| Compound | Symmetry | Case | Functional | Remark | Result | observed |
|---|---|---|---|---|---|---|
| trigonal MnZnAsBr | P3m1, No. 156 | under 4 GPa pressure | LDA | - | magnetization M 1.09 Bohr magnetons per atom | - |
| GeSb2Se2Te2 | - | 2D slab, strained +2.4% along both in-plane axes | CHGNet 0.3.0 (machine-learned potential) | - | energy difference ΔE with respect to the unstrained lattice 3.136 meV/atom; mean in-plane 2D stress (positive = tensile) 0.937 N/m | - |
| triclinic Y5Al3O12 | P-1, No. 2 | - | MACE-MPA-0 (machine-learned potential) | - | formation energy -3.44 eV atom⁻¹ | - |
| rhombohedral Li6TeO6 | R-3, No. 148 | - | PBE | - | V/N 10.2 Å3/atom | volume = 9.70 Å³/atom (diffraction) |
| hexagonal YLiSi | P-62m, No. 189 | - | rSCAN | doubtful | D(E) averaged from about 0.2 eV below to about 0.2 eV above EF 0.082 states/eV per atom | - |
| hexagonal ordered InSe0.5S0.5 | P6_3mc, No. 186 | under 2 GPa pressure | HSE06@PBE | - | theoretical minimum direct band gap 1.338 eV | - |
| Al4SbAs3 | P-43m | +1.5% biaxial strain in the (001) plane | GFN1-xTB (tight binding) | - | lowest zone-centre optic mode frequency (negative when imaginary) 14.93 cm^-1 | - |
| hexagonal PtSe | P6_3/mmc, No. 194 | - | vdW-DF-cx | doubtful: it includes the strain energy of another functional's geometry | formation energy -0.04 eV atom⁻¹ | - |